Computed values

InAlGa2O6 [R3]; GGA-PBEsol; electron effective mass m* 0.24 m0
Na₂TaNbO₆ [R3]; GGA-PBEsol; electron effective mass m* 0.61 m0
Sn3GeS6Se2 [P1]; GGA-PBEsol; electron effective mass m* 0.28 m0
K4AgAuSbAs [Cm]; GGA-PBEsol; electron effective mass m* 0.32 m0
TiSi₃C₄ [P-43m]; GGA-PBEsol; electron effective mass m* 0.45 m0
ZrHfTiGeO₈ [Pm]; PBE+U; electron effective mass m* 1.59 m0
corundum-type gallium sesquioxide; GGA-PBEsol; electron effective mass m* 0.21 m0 [experiment: Ga2O3 (alpha (corundum, rhombohedral), R-3c): electron mass = 0.297 m_e (film, in the basal plane, infrared ellipsometry)]
Na₂LiSb [P6₃mc]; LDA; electron effective mass m* 0.10 m0
Hf2SSe3 [Pm]; rev-vdW-DF2; electron effective mass m* 0.43 m0
CdMgCl4 [C2/m], sheet, 5 layers; PBEsol+D3(BJ); electron effective mass m* 0.39 m0
AuI (aurous iodide) [P4₂/ncm], 2D form, 2 monolayers; rVV10; electron effective mass m* 0.73 m0
InGaAl₄As₄Sb₂ [Cm]; GGA-PBEsol; electron effective mass m* 0.08 m0